Calculated properties

When MnGa2S4 (I-4) (+3% biaxial strain in the (001) plane) is calculated with DFT (r2SCAN), the volume per atom is 22.4 Å³/atom. As measured, unstrained MnGa2S4 (C2/c) has a volume of 20.77 Å³/atom (diffraction). We ran rev-vdW-DF2 on CoNiSi2 (Pmc2_1) and found that its volume per atom is 11.9 Å³/atom. When RbGaH4 (F-43m) is calculated with DFT-LDA, the volume per atom is 15.5 Å³/atom. When Sn2Ge5Si (P3m1) (+3% uniaxial strain along [0001]) is calculated with DFT (PBEsol), the volume per atom is 25.8 Å³/atom. We ran LAK on YScIrZn (F-43m) and found that its volume per atom is 20.0 Å³/atom. We ran DFT (r2SCAN) on Sc3SbTe2 (Immm) and found that its volume per atom is 25.5 Å³/atom. When SO2 (Aea2) (at 2 GPa) is calculated with r²SCAN+D3(BJ), the volume per atom is 15.3 Å³/atom. Experimentally, SO2 (Aea2) at ambient pressure has a volume of 18.45 Å³/atom (143 K, diffraction). We ran DFT (PBEsol) on W2Nb (Cmmm) and found that its volume per atom is 16.2 Å³/atom. We ran LDA+U on CrCdGaF6 (P312) (remark: doubtful: it relaxed to a cell whose proportions differ from the given one's by over 8%) and found that its volume per atom is 14.5 Å³/atom. We ran hybrid DFT (HSE06) on BaSe2S (P-421m) (-2% uniaxial strain along [100]) and found that its volume per atom is 28.0 Å³/atom. When BaGa2Si2 (P-3m1) is calculated with DFT-LDA, the volume per atom is 22.9 Å³/atom. We ran DFT (r2SCAN) on Al4As3Sb (P-4m2) and found that its volume per atom is 24.4 Å³/atom.